According to HSE06@PBE, pyrochlore La₂Zr₂O₇ (uniaxial [001] strain of -0.8%) has a calculated lowest direct band-gap energy E_dir of 5.661 eV.
As measured, unstrained SiO2 (P42/mnm) has an optical gap of 8.75 eV (single crystal, 290 K, optical absorption threshold). At the LAK level, β-tridymite SiO₂ (No. 194) (biaxially strained by +2% in the (0001) plane) shows a calculated lowest direct band-gap energy E_dir of 5.484 eV.
At the HSE06@PBE level, ordered Ge₀.₂₅Si₀.₇₅O₂ (No. 12) shows a calculated lowest direct band-gap energy E_dir of 5.919 eV.
Experimentally, SrBiO2Cl (Cmcm) has a band gap of 3.5 eV (powder). According to r2SCAN+rVV10, SrBiO₂Cl (No. 63) has a calculated lowest direct band-gap energy E_dir of 3.997 eV.